(NH4)2Zn(H2P2O7)2·2H2O (P-1): theory against experiment

Volume. Calculations give 9.08 Å³/atom with r²SCAN+rVV10. Measurements give 9.61 Å³/atom (301 K, diffraction).